Simulation summary

Ga2Al2N3As (Cm), (010) surface, 6.8 Å film
functional: PBE
CBM depth below vacuum: 3.82 eV

rutile SnO2 (P42/mnm), (100) surface, 11.9 Å film
functional: HSE06@PBE
CBM depth below vacuum: 6.40 eV
expt.: SnO2 (P42/mnm): electron affinity = 4.8 eV

zinc-blende InSb (F-43m), (110) surface, 11.7 Å film
functional: WC
CBM depth below vacuum: 4.09 eV
expt.: electron affinity = 4.59 eV (single crystal, (110) face, photoelectric threshold minus gap)

α-quartz germanium dioxide(0001) surface, film 7.6 angstroms in thickness
functional: PBE+D3(BJ)
CBM depth below vacuum: 5.51 eV

monoclinic aluminum tantalate(010) surface (C2/c, no. 15), film 5.0 angstroms in thickness
functional: HSE06@PBE
CBM depth below vacuum: 3.15 eV

β-Ga2O3 (C2/m), (100) surface, 17.9 Å film
functional: HSE06@PBE
CBM depth below vacuum: 4.38 eV
expt.: electron affinity = 4 eV (single crystal, (100) face, photoemission spectroscopy)

rhombohedral gallium aluminum arsenide (GaAlAs2) (R3m, no. 160), (11-20) surface, film 6.0 angstroms in thickness
functional: PBEsol
CBM depth below vacuum: 5.02 eV

rhombohedral lanthanum aluminate(11-20) surface, film 8.1 angstroms in thickness
functional: PBE
CBM depth below vacuum: 2.39 eV

w-BN (P63mc), (11-20) surface, 7.6 Å film
functional: PBEsol
CBM depth below vacuum: 2.77 eV
expt.: BN (cubic, F-43m): electron affinity = -0.3 eV

monoclinic SnPtSSe3 (Pm, no. 6), two-dimensional crystal, 2L
functional: HSE06
remark: doubtful
CBM depth below vacuum: 4.43 eV

rhombohedral indium aluminum oxide (InAlO3) (R3m, no. 160), (11-20) surface, film 9.7 angstroms in thickness
functional: PBEsol
CBM depth below vacuum: 4.36 eV

2H-silicon carbide(10-10) surface (P63mc, no. 186), slab thickness 16.0 Å, H-passivated
functional: r²SCAN
CBM depth below vacuum: 2.19 eV

orthorhombic In2TeS(100) surface (Pmn21, no. 31), film 6.3 angstroms in thickness
functional: HSE06
remark: doubtful: the step to a band edge, which was taken from another method's bands, may not hold here
CBM depth below vacuum: 4.69 eV

trigonal magnesium beryllium arsenide (MgBe2As2) (P-3m1, no. 164), (11-20) surface, film 3.8 angstroms in thickness
functional: LDA
CBM depth below vacuum: 3.83 eV

SnSiGe2 (P63mc), (10-10) surface, 14.3 Å film, hydrogen-capped
functional: PBE
CBM depth below vacuum: 3.98 eV

magnesium bromide, two-dimensional crystal
functional: rSCAN
CBM depth below vacuum: 2.87 eV

pyrite-type CdS2 (Pa-3), (001) surface, 15.7 Å film
functional: SCAN
remark: doubtful: the k-points may have missed a band edge, or a crossing of bands
CBM depth below vacuum: 3.51 eV

hexagonal zinc telluride(10-10) surface (P6422, no. 181), film 13.5 angstroms in thickness
functional: HSE06@PBE
CBM depth below vacuum: 3.83 eV
expt.: ZnTe (F-43m): electron affinity = 3.5 eV (approximate value)

orthorhombic hafnium oxide(100) surface (Pca21, no. 29), film 7.9 angstroms in thickness
functional: PBE
CBM depth below vacuum: 2.95 eV
expt.: HfO2 (phase not stated): electron affinity = 2.5 eV

monoclinic indium gallium arsenide (InGa3As4) (Cm, no. 8), (010) surface, film 6.1 angstroms in thickness
functional: PBE
CBM depth below vacuum: 4.28 eV

ilmenite-type zinc metagermanate(11-20) surface (R-3, no. 148), film 5.0 angstroms in thickness
functional: PBEsol
CBM depth below vacuum: 5.02 eV

monoclinic gallium aluminum sulfide (GaAlS3) (C2/m, no. 12), (001) surface, film 6.8 angstroms in thickness
functional: HSE06@PBE
CBM depth below vacuum: 4.25 eV

orthorhombic In2AlNAs2(100) surface (Imm2, no. 44), film 7.7 angstroms in thickness
functional: PBE
CBM depth below vacuum: 4.63 eV

silicon(110) surface, slab thickness 9.6 Å, H-passivated
functional: PBEsol
CBM depth below vacuum: 3.74 eV

HfZrS4 (C2/m), sheet, 4 layers
functional: HSE06@PBE
CBM depth below vacuum: 4.95 eV

SnSSe, two-dimensional crystal
functional: r²SCAN
remark: doubtful
CBM depth below vacuum: 5.20 eV

cubic calcium magnesium germanide (CaMgGe) (F-43m, no. 216), (110) surface, film 19.2 angstroms in thickness
functional: HSE06@PBE
CBM depth below vacuum: 2.76 eV

wurtzite gallium antimonide(11-20) surface (P63mc, no. 186), film 6.4 angstroms in thickness
functional: LDA
CBM depth below vacuum: 4.71 eV
expt.: GaSb (F-43m): electron affinity = 4.06 eV (approximate value)

KTlCl2 (P-3m1), (10-10) surface, 11.2 Å film
functional: PBEsol
CBM depth below vacuum: 2.49 eV

tetragonal CuPN2(110) surface (I-42d, no. 122), film 9.3 angstroms in thickness
functional: PBE+D3(BJ)
CBM depth below vacuum: 4.01 eV

hexagonal LiO (P63/mmc), (11-20) surface, 7.9 Å film
functional: PBEsol+D3
CBM depth below vacuum: 2.69 eV

3R-molybdenum diselenide, two-dimensional crystal, 1 layer thick
functional: PBE+D3(BJ)
CBM depth below vacuum: 3.74 eV